HSE06 gives monoclinic ordered Sr₀.₅Ca₀.₅N₂ in C2, No. 5 (at 6 GPa) an electronic DOS in a window of about ±0.2 eV centered on the Fermi energy of 0.369 states/eV per atom. r2SCAN gives Cd6HgTe7 in R3m a theoretical density of 5.930 g/cm³, a nearest-neighbor distance averaged over all atoms of 2.842 angstrom, a cell parameter a of 4.644 angstrom, a lattice parameter c of 79.53 angstrom and a mean Hg-site bond distance (CN = 4) of 2.847 angstrom. r²SCAN+D3(BJ)-ATM predicts that monoclinic C₃H₄I₂O₂ in P2₁/c, No. 14 has a theoretical electronic band gap of 3.03 eV. PBE0 predicts that C4H10N2S4 in P21/c has a theoretical minimum direct energy gap of 2.447 eV. mTASK gives tetragonal CdBe₂HgS₄ in I-42m, No. 121 (remark: doubtful) a conduction-band effective mass of 0.32 m_e. PBEsol predicts that rhombohedral Ag₈In₃Sn in R3m, No. 160 (+3% uniaxial strain along [0001]) (remark: doubtful) has an electronic DOS in a window of about ±0.4 eV centered on the Fermi energy of 0.347 states/eV per atom. PET-MAD-S 1.6 (machine-learned potential) gives tetragonal NaLiRaSnS₄ in I-4, No. 82 a bulk modulus B of 34 GPa. PBEsol predicts that trigonal CoV₃Ge₂ in P3m1, No. 156 has a magnetization M of 0.05 μ_B/atom. MACE-MPA-0 (machine-learned potential) predicts that tetragonal Ti₃Co₂Cu₂ in I4/mmm, No. 139 has a bulk modulus B of 154 GPa. r2SCAN gives trigonal RuCoCu₂Al₆ in P3m1, No. 156 an electronic DOS in a window of about ±0.2 eV centered on the Fermi energy of 0.336 states/eV per atom. r2SCAN gives orthorhombic Hf₄Zr₂FeAs₂ in Amm2, No. 38 (-3% uniaxial strain along [010], other dimensions held) a nearest-neighbor distance averaged over all atoms of 2.689 angstrom, a min. Zr–1NN distance of 2.537 angstrom and a largest Zr–ligand distance in the first coordination shell of 2.537 angstrom. PET-OMat-S (machine-learned potential) predicts that trigonal Ti₅Mo₄ in P-3m1, No. 164 has an elastic modulus C44 of 29.27 GPa, a Poisson's ratio from the Hill-averaged bulk and shear moduli of 0.426, a longitudinal sound velocity v_l (polycrystalline) of 5.022 km/s, an aggregate shear-wave velocity V_S of 1.799 km/s and a Debye temperature from elastic constants of 240.6 K. PBEsol predicts that CrB-type TaB has an E_f of -0.87 eV/atom. rMS-RPBEl gives Mo2Al3 in I4/mmm (on the lattice of Fe2Al3) (remark: doubtful) an electronic DOS in a window of about ±0.2 eV centered on the Fermi energy of 0.838 states/eV per atom. r2SCAN predicts that monoclinic CrNi₅C₂N₂ in Cm, No. 8 (at 3 GPa) has an electronic DOS in a window of about ±0.2 eV centered on the Fermi energy of 0.543 states/eV per atom. AM05 gives cubic Tl₂WBr₆ in Fm-3m, No. 225 an electronic DOS in a window of about ±0.2 eV centered on the Fermi energy of 1.097 states/eV per atom. PET-OMAD-S (machine-learned potential) gives orthorhombic Pb₄SSe₂Te in F222, No. 22 (+3% biaxial strain in the (110) plane) an E_strained − E_unstrained of 12.50 meV atom⁻¹ and an average in-plane normal stress (+ tensile, − compressive) of 2.198 GPa. r²SCAN+rVV10 predicts that monoclinic Sn₂GeCdSe₄ in Pm, No. 6 (on the lattice of Sn2GeZnSe4) has a theoretical electronic band gap of 0.00 eV. HSE06 predicts that tetragonal ScCrIr₆ in P4/mmm, No. 123 (on the lattice of TiCrIr6) has a theoretical electronic band gap of 0.00 eV. HSE06 gives cubic Mg₂Ta₂O₇ in Fd-3m, No. 227 a theoretical minimum direct energy gap of 4.520 eV. r²SCAN+D3(BJ) gives monoclinic C₇H₃F₂N in P2₁/m, No. 11 (at 4 GPa) (remark: without LO-TO splitting) a highest Γ-point phonon frequency of 3293 cm^-1. HSE06+D3 predicts that C22H18N4O6S2 in P21/c (+1% uniaxial strain along [100]) has a cell parameter a of 14.18 angstrom, a lattice constant b of 5.127 angstrom, a lattice parameter c of 17.13 angstrom, a theoretical density of 1.598 g/cm³, a nearest-neighbor distance averaged over all atoms of 1.198 angstrom and a min. O–1NN distance of 1.221 angstrom. Experiment gives C22H18N4O6S2 (P21/c) a = 14.149 Å (single crystal, 123 K, single-crystal X-ray diffraction, on the paper's own axes). MS0 gives V2Pt3S4Se6 in P3m1 (remark: doubtful: the cells may be in different spin or electronic states, so their differences needn't come from the stated change) an electronic DOS in a window of about ±0.4 eV centered on the Fermi energy of 0.442 states/eV per atom and a spin polarization near the Fermi level of 66.81 %. MACE-MPA-0 (machine-learned potential) predicts that C15 EuRh₂ has a cell volume per atom of 18.7 A^3/atom. As measured, it has a volume of 17.73 Å³/atom (diffraction). PBEsol gives orthorhombic CoNiFe₆ in Cmmm, No. 65 a theoretical density of 8.610 g/cm³, a nearest-neighbor distance averaged over all atoms of 2.414 angstrom, a cell parameter a of 2.798 angstrom, a lattice constant b of 3.942 angstrom, a lattice parameter c of 15.83 angstrom and a mean Fe-site bond distance (CN = 14) of 2.582 angstrom. PBEsol predicts that tetragonal SrMgAl₃ in I-4m2, No. 119 has an electronic DOS in a window of about ±0.2 eV centered on the Fermi energy of 0.270 states/eV per atom, a shear modulus (VRH average) of 38.23 GPa, a Young's modulus E in the Hill approximation of 91.77 GPa, an elastic modulus C11 of 85.29 GPa, an elastic modulus C12 of 34.21 GPa and an elastic modulus C13 of 27.16 GPa. PBEsol gives orthorhombic ordered Sn₀.₃Ge₀.₄Si₀.₃ in Imm2, No. 44 (+0.75% biaxial strain in the (001) plane) an electronic DOS in a window of about ±0.2 eV centered on the Fermi energy of 0.031 states/eV per atom, an E_strained − E_unstrained of 0.863 meV atom⁻¹ and an average in-plane normal stress (+ tensile, − compressive) of 0.793 GPa. LDA predicts that rhombohedral Sr₈AgN₄ in R-3m, No. 166 (remark: doubtful: it includes the strain energy of another functional's geometry) has an E_f of -0.86 eV/atom. HSE06 gives trigonal ScCu₃P₂ in P-3m1, No. 164 (remark: without LO-TO splitting) a highest Γ-point phonon frequency of 309 cm^-1. r2SCAN predicts that rhombohedral Pb₅SnZnSe₇ in R3m, No. 160 (+1% uniaxial strain along [0001]) has a cell parameter a of 4.246 angstrom, a lattice parameter c of 75.20 angstrom, a theoretical density of 7.521 g/cm³, a nearest-neighbor distance averaged over all atoms of 2.905 angstrom, a min. Zn–1NN distance of 2.650 angstrom and a largest Zn–ligand distance in the first coordination shell of 3.024 angstrom. PBEsol gives tetragonal Fe₂TeS₆ in P4₂/mnm, No. 136 (at 5 GPa) an electronic DOS in a window of about ±0.4 eV centered on the Fermi energy of 0.656 states/eV per atom, a spin polarization near the Fermi level of -11.83 % and a maximum site-projected spin moment of 1.105 μB. WC predicts that tetragonal LiAgTlAlS₄ in I-4, No. 82 has a theoretical minimum direct energy gap of 1.266 eV.